Simulation summary

| formula | symmetry | case | method | remark | result | measured |
|---|---|---|---|---|---|---|
| CH7P7O4 | Pc | at 3 GPa | rVV10 | doubtful | hole mass (harmonic mean over directions) 1.217 m_e | - |
| Cs4CdZnGe2 | C2/m | - | DFT (PBEsol) | doubtful: the gap is so narrow that the bands may be inverted | mean electron effective mass 0.38 m_e | - |
| alpha-Ta2C | P-3m1 | -1.5% biaxial strain in the (10-10) plane | DFT-LDA | - | density of states within about 0.2 eV of the Fermi level 0.254 states/eV per atom | - |
| HfN | #194 | started as P63/mmc | MACE-MPA-0 (machine-learned potential) | - | volume 12 Å³/atom | HfN (Fm-3m): volume = 11.53 Å³/atom (diffraction) |
| C6Cl2N2S4 | #14 | - | r2SCAN+D3(BJ) | - | formation energy 0.1 eV/atom | - |
| TiSn4C5 | #156 | - | PET-OMat-S (machine-learned potential) | - | volume 16 Å³/atom | - |
| Y2CuO4 | #139 | - | DFT-LDA | doubtful: it includes the strain energy of another functional's geometry | formation energy -3.0 eV/atom | - |
| Na8AgAuBr6 | #71 | - | r2SCAN meta-GGA | - | formation energy -1.4 eV/atom | - |